We ran r2SCAN+rVV10 on Sn2SrAs2 (#166) and found that its mean atomic volume is 28 Å^3/atom. In the lab, it shows a volume of 27.27 Å³/atom (diffraction). When Ir3LaCaLi (#160) is calculated with GGA-PBEsol, the density is 11.83 g/cm^3 and the DOS(E_F) is 1.09 per eV per atom. When PbClF (P-6m2) is calculated with r²SCAN, the formation energy is -1.9 eV per atom. As measured, PbClF (P4/nmm) has a formation enthalpy of -534.7 kJ/mol (298 K). We ran r2SCAN+rVV10 on Al2PbS4 (#97) and found that its calculated band gap is 2.6 eV. We ran phonons alone in PBEsol, at 300 K on Al4PaTh (#216) and found that its electron mean free path at 300 K is 3.1 nm. When Sr6Si2NH (R3) is calculated with r²SCAN (remark: the magnetic order is undecided), the largest atomic magnetic moment is 0.16 μB, the magnetization is 0.00 T, the magnitude of the spin polarization at the Fermi level is 94 % and the magnetic energy difference ΔE = E_other − E_FM (lowest-energy other order) is 2 meV per magnetic atom. When Cs3OBr (P63/mmc) is calculated with r2SCAN+rVV10 with independent particles and HSE06's gap, at long wavelengths, the long-wavelength birefringence in the independent-particle approximation is 0.016 and the n(0) (IPA) is 1.80. When YPS (#62) is calculated with Boltzmann equation in r2SCAN, the relative coherence contribution to the lattice thermal conductivity at 300 K (BTE, r2SCAN) is 3 %, the r²SCAN-calculated mean κ_ph at 300 K is 6.4 W m-1 K-1, the ratio of κ_L in the most conductive direction to that in the least conductive at 300 K (Boltzmann transport, r²SCAN) is 2.38, the lattice contribution to the thermal conductivity along the least conducting axis at 300 K, calculated by solving the BTE with the r²SCAN functional is 3.61 W m-1 K-1 and the r2SCAN Boltzmann-equation mean phonon linewidth relative to frequency at 300 K is 0.9 %.